Li$_{3}$Hg in Fm$\bar{3}$m, No. 225 was studied in PBE+D3(BJ) (remark: without LO-TO splitting), where its maximum zone-center phonon frequency (no LO-TO splitting) equals 381 cm^-1.
AuNiCd$_{2}$Pb$_{2}$ in F222, No. 22 was studied in AM05 (remark: without LO-TO splitting), where its maximum zone-center phonon frequency (no LO-TO splitting) equals 203 cm^-1.
D022 NbGa$_{3}$ was studied in DFT-PBEsol (remark: without LO-TO splitting), where its maximum zone-center phonon frequency (no LO-TO splitting) equals 251 cm^-1.
Within Tersoff (force field), 2H-germanium (+3% uniaxial strain along [11-20], other dimensions held) (remark: without LO-TO splitting) is found to have a maximum zone-center phonon frequency (no LO-TO splitting) of 322 cm^-1. Measurements on unstrained Ge (4-layer polytype, P63/mmc) find a highest zone-centre phonon of 299 cm⁻¹ (powder, Raman).